K3AgO (Pm-3m) | r2SCAN+rVV10 | calculated density 2.77 g/cm3 | signed distance to the hull of all other phases (positive above) 94 meV per atom | cohesive energy (E_coh) 2.39 eV per atom
GdRu2AlC (Cmcm) | r2SCAN meta-GGA | site magnetic moment (max.) 7.01 μ_B | magnetisation μ_0M 0.00 T | Fermi-level spin polarization magnitude 0.0 % | energy of the lowest non-ferromagnetic order relative to the ferromagnetic state -2 meV per magnetic atom
V4SiSb2 (I4/mcm) | r2SCAN meta-GGA | enthalpy of formation -0.40 eV per atom
Fe5Co8Ge3 (Pm-3m) | r2SCAN meta-GGA | cell volume per atom 11.6 Å³ per atom
rhombohedral LiLuS2 (#166) | DD-RSH-CAM with spin-orbit coupling | theoretical energy gap 3.45 eV
KCdScTe3 (Cmcm) | r2SCAN meta-GGA | enthalpy of formation -1.14 eV per atom
monoclinic LiVMoO6 (#8) | r2SCAN+rVV10 | calculated density 4.05 g/cm3 | signed distance to the hull of all other phases (positive above) 9 meV per atom | cohesive energy (E_coh) 5.64 eV per atom
B1 barium sulphide | DD-r2SCANH with spin-orbit coupling | E_g^dir − E_g (DD-r2SCANH) 0.10 eV
tetragonal Ni3Al6Si (#139) | r2SCAN meta-GGA | magnetization M 0.00 Bohr magnetons per atom
rhombohedral Sn2RuBr6 (#148) | vdW-DF-cx | cell volume per atom 28.9 Å³ per atom
triclinic RbNaCu6S4 (#2) | DD-r2SCANH with spin-orbit coupling | theoretical energy gap 1.64 eV
ZrCuSiAs-type LaMnAsO | r2SCAN meta-GGA | cell volume per atom 19.2 Å³ per atom
rock-salt calcium telluride (#225), start: HSE06 | G0W0 from HSE06 | minimum direct G0W0 band gap (HSE06 starting point) 4.43 eV | minimum direct gap minus fundamental gap (G0W0 on HSE06) 1.22 eV
RbPaS3 (Pm-3m) | r2SCAN+rVV10 | theoretical smallest direct gap 1.50 eV
trigonal CdNi2O3 (#164), start: HSE06 | G0W0 from HSE06 | G0W0 quasiparticle band gap with an HSE06 starting point 2.65 eV | smallest same-spin direct gap from G0W0 on top of HSE06 2.65 eV | energy separation between spin-up and spin-down conduction band minima from one-shot GW on HSE06 0.00 eV | VBM spin splitting (G0W0, HSE06 starting point) 0.13 eV
monoclinic sodium antimony disulfide (#15) | r2SCAN meta-GGA | calculated density 3.56 g/cm3 | signed distance to the hull of all other phases (positive above) -55 meV per atom | cohesive energy (E_coh) 3.19 eV per atom; vs observed: NaSbS2 (β, NaCl type, high-temperature modification, Fm-3m): density = 3.54 g/cm³ (directly measured, not X-ray density)
TlAl2TeBr5 (Pm) | DD-r2SCANH with spin-orbit coupling | E_g^dir − E_g (DD-r2SCANH) 0.00 eV
triclinic LaLuF6 (#1) | r2SCAN meta-GGA | magnetization M 0.00 Bohr magnetons per atom
trigonal GeSbI2 (#164) | r2SCAN+rVV10 | calculated density 5.24 g/cm3 | signed distance to the hull of all other phases (positive above) 38 meV per atom | cohesive energy (E_coh) 2.65 eV per atom
rhombohedral Cs3LuBr6 (#167) | r2SCAN meta-GGA | calculated density 3.91 g/cm3 | signed distance to the hull of all other phases (positive above) 9 meV per atom | cohesive energy (E_coh) 3.55 eV per atom
hexagonal YRh3Si2 (#191) | r2SCAN meta-GGA | calculated density 7.92 g/cm3 | signed distance to the hull of all other phases (positive above) 48 meV per atom | cohesive energy (E_coh) 6.05 eV per atom | DOS at E_F 0.25 per eV per atom
tetragonal UIrCP (#129) | r2SCAN meta-GGA | magnetization M 0.00 Bohr magnetons per atom
Ga6Al2S9 (P3m1) | HSE06 hybrid DFT | theoretical energy gap 1.77 eV
monoclinic LiFeGe2O6 (#15) | r2SCAN+U | magnetization M 0.00 Bohr magnetons per atom
trigonal AgI (silver(I) iodide) (#156) | r2SCAN+D4 | cell volume per atom 29.5 Å³ per atom; vs observed: AgI (P6mm): volume = 34.45 Å³/atom (diffraction)
Cs3Zr2Cl9 (R-3) | r2SCAN+rVV10 (remark: the magnetic order is undecided) | magnetization M 0.07 Bohr magnetons per atom
hexagonal Be5BCN3 (#187) | HSE06 hybrid DFT | enthalpy of formation -0.84 eV per atom
triclinic CsReF6 (#2) | r2SCAN meta-GGA | enthalpy of formation -2.66 eV per atom
tetragonal K2Mn5As4 (#115) | r2SCAN meta-GGA | site magnetic moment (max.) 4.28 μ_B | magnetisation μ_0M 0.23 T | energy of the lowest non-ferromagnetic order relative to the ferromagnetic state -388 meV per magnetic atom
cubic Na2LiCuF6 (#225) | r2SCAN meta-GGA | enthalpy of formation -2.53 eV per atom
tetragonal Sc2IrO6 (#136) | r2SCAN meta-GGA | theoretical smallest direct gap 0.40 eV
tetragonal MnCoAs (#129) | DFT (PBE) | enthalpy of formation -0.22 eV per atom